Calculated properties

C4H7BrINTe2 in Cc, at 6 GPa
functional: DD-r2SCANH
computed smallest direct gap: 2.716 eV

Pb1 S4 Se2 Zn5 in P3m1
functional: HSE06 hybrid DFT
computed smallest direct gap: 1.769 eV

Al8 Bi3 P5 in Amm2
functional: HSE06 hybrid DFT
computed smallest direct gap: 0.901 eV
orientationally averaged effective hole mass (harmonic average): 0.283 m_e
Voigt–Reuss–Hill shear modulus: 39.05 GPa
VRH Young's modulus: 98.72 GPa
polycrystalline Poisson's ratio ν (Hill average): 0.264
polycrystalline longitudinal sound velocity: 5.336 km s⁻¹

Mg2 Pb1 Te4 Zn1 in Cm
functional: GW (G0W0 from HSE06)
computed smallest direct gap: 2.403 eV

Hf1 S4 Se2 Sn2 in Cm
functional: HSE06+D3
computed smallest direct gap: 1.982 eV

SrCdW2O8 in I-4
functional: DFT (PBEsol)
computed smallest direct gap: 2.931 eV

Mg2 O8 Sr1 Ta2 in R3m, on the lattice of SrMg2V2O8
functional: PBE0
computed smallest direct gap: 5.830 eV

F in R-3m, at 8 GPa
functional: r2SCAN+D3(BJ)
remark: doubtful: two programs disagree under rVV10
computed smallest direct gap: 2.727 eV

C4H9NO4Se in Pc, +1.6% biaxial strain in the (001) plane
functional: DD-r2SCANH
computed smallest direct gap: 7.405 eV

Bi3 Sb1 Se2 Te4 in Pm, +2% biaxial strain in the (010) plane, other dimensions held
functional: evGW0@r2SCAN
computed smallest direct gap: 0.714 eV

Y3GaO6 in Cmc21, +2% biaxial strain in the (001) plane
functional: HSE06 hybrid DFT
computed smallest direct gap: 5.324 eV
energy difference ΔE with respect to the unstrained lattice: 8.790 meV per atom
mean in-plane stress (negative in compression): 5.097 GPa
experiment: unstrained Y3GaO6 (Cmc21): band gap = 5.49 eV (powder, UV-visible absorption)

Mg3Cd2ZnTe6 in P-4m2, +1% uniaxial strain along [001]
functional: HSE12s
computed smallest direct gap: 2.377 eV

CO2 in P42/mnm, at 4 GPa
functional: HSE06+D3
remark: doubtful: two programs disagree under rev-vdW-DF2
computed smallest direct gap: 9.256 eV

Pb2 S4 Se3 Zn5 in R3m
functional: DFT (PBEsol)
remark: doubtful: the gap is so narrow that the bands may be crossed or inverted
computed smallest direct gap: 0.918 eV

Hg3 Mg1 Se2 Te2 in Cmm2
functional: r2SCAN meta-GGA
computed smallest direct gap: 0.254 eV

scheelite ScVO4, +1% biaxial strain in the (001) plane, other dimensions held
functional: SCAN+rVV10
computed smallest direct gap: 2.835 eV
experiment: unstrained ScVO4 (I41/amd): optical gap = 3.49 eV (77 K, lowest band of the luminescence excitation spectrum)